Computed values

zircon-type LuVO4 [I41/amd] was studied in r2SCAN, where its mean electron effective mass equals 1.18 electron masses.

Within vdW-DF-C09, NiZrGeAs [No. 129] (external pressure of 8 GPa) is found to have a density of states within about 0.2 eV of the Fermi level of 0.696 states/eV per atom, a spin polarisation near the Fermi level of -22.37 % and a largest spin moment on one atom of 0.161 μB.

Within PBEsol, Nb2Co2GaBi [I-42d] (remark: doubtful) is found to have a mean electronic relative permittivity of 24.72 and a long-wavelength refractive index (mean over directions) of 4.972.

Within PBEsol, LaMnPdSb2 [No. 129] is found to have a volume of 22 Å³ per atom.

CdPb4Se3Te2 [No. 8] was studied in r2SCAN+rVV10, where its hole mass (harmonic mean over directions) equals 0.186 m_e.

Within PBEsol, CuNiCl3I [No. 1] (remark: not the ground state) is found to have a net magnetic moment of 0.5 μB per atom.

Mg4Hf4Cu3AgZn4 [No. 215] was studied in r2SCAN, where its lattice constant a equals 6.435 Å, its density equals 8.546 g/cm³ and its mean distance to the nearest neighbour equals 2.757 Å.

CoPdZrSi2 [No. 5] was studied in HSE06, where its density of states within about 0.4 eV of the Fermi level equals 0.395 states/eV per atom.

Within LDA, BiS2 (bismuth disulfide) [No. 12] (under uniaxial strain of +1.6% in the [001] direction) is found to have a computed band gap of 0.9 eV. Measurements on unstrained BiS2 (C2/m) find an optical gap of 1.1 eV (at an unstated temperature, by UV-Vis-NIR spectroscopy).

SO2 (sulfur dioxide) [No. 41] (external pressure of 1 GPa) was studied in HSE06+D3, where its mean electron effective mass equals 2.28 electron masses.

Within LAK, Ce2AsCl2I [No. 99] is found to have a density of states within about 0.2 eV of the Fermi level of 1.683 states/eV per atom, a spin polarisation near the Fermi level of 99.28 % and a largest spin moment on one atom of 1.119 μB.

Within HSE06, Zn2InSn2 [No. 139] is found to have a formation energy of 0.1 eV per atom.

AuZn2 [No. 71] was studied in optB88-vdW (remark: doubtful: it relaxed to a cell whose proportions differ from the given one's by over 8%), where its transverse speed of sound in a polycrystal equals 1.484 km/s and its elastic Debye temperature equals 201.9 K.

Ta3NbO10 [No. 8] (+0.8% (001) biaxial strain) was studied in PBEsol, where its computed band gap equals 1.8 eV.

Within v2-sregTM, FeNi6Ge [No. 123] (under uniaxial strain of +1.6% in the [001] direction) is found to have a net magnetic moment of 0.7 μB per atom.

ZrRu2Sn [No. 225] was studied in optB86b-vdW, where its formation energy equals -0.6 eV per atom.

Within PET-OMAD-S (machine-learned potential), Cu6TiWSe8 [No. 216] is found to have a lowest optical phonon at the zone centre (negative if imaginary) of 31.49 cm⁻¹.

Within r2SCAN+rVV10, MgCd2SnSe4 [No. 44] is found to have a density of states within about 0.2 eV of the Fermi level of 0.089 states/eV per atom.

Within PBEsol, Ca2BiI [No. 156] is found to have a volume of 39 Å³ per atom.

GaSbSe [No. 8] (external pressure of 2 GPa) was studied in GLLB-SC, where its mean electron effective mass equals 0.55 electron masses.

Within r2SCAN, Cu4Hg2SnGeSe8 [Amm2] (+0.75% shear strain between [010] and [100]) is found to have an energy relative to the unstrained cell of 0.040 meV/atom and a shear stress of 0.089 GPa.

Nb2MoIr [No. 123] was studied in LDA, where its volume equals 16 Å³ per atom.

Within LDA, NiAs-type vanadium monosulfide [No. 194] (external pressure of 2.5 GPa) is found to have a density of states within about 0.2 eV of the Fermi level of 0.754 states/eV per atom and a mean Fermi velocity of 3.610 10⁵ m/s.

Within r2SCAN, BaCu2Al [R-3m] is found to have an elastic constant C13 of 18.48 GPa, an elastic constant C33 of 90.29 GPa, an elastic constant C44 of 8.67 GPa and a Poisson's ratio (Hill average) of 0.315.

Within HSE06, CoCu8 [No. 139] (remark: doubtful: it includes the strain energy of another functional's geometry) is found to have a formation energy of 0.0 eV per atom.

Within optB88-vdW, Sb2InSn [No. 123] is found to have a formation energy of 0.0 eV per atom.

LaY2ScP4 [No. 10] was studied in PET-OMat-S (machine-learned potential), where its volume equals 23 Å³ per atom.

Ti3Ir2Cu [No. 164] was studied in MACE-MPA-0 (machine-learned potential), where its volume equals 15 Å³ per atom.

YNiIn [P-62m] was studied in LDA, where its density of states within about 0.2 eV of the Fermi level equals 0.807 states/eV per atom.

Within rev-vdW-DF2, Hf5ZrZn2O2 [No. 38] (external pressure of 16 GPa) is found to have a density of states within about 0.2 eV of the Fermi level of 0.627 states/eV per atom.

B2Al5P7 [No. 160] (external pressure of 8 GPa) was studied in optPBE-vdW, where its computed smallest direct gap equals 1.436 eV.

Within SevenNet-l3i5 (machine-learned potential), InAg6Al [No. 123] (remark: without LO-TO splitting) is found to have a highest zone-center phonon frequency of 158 cm⁻¹.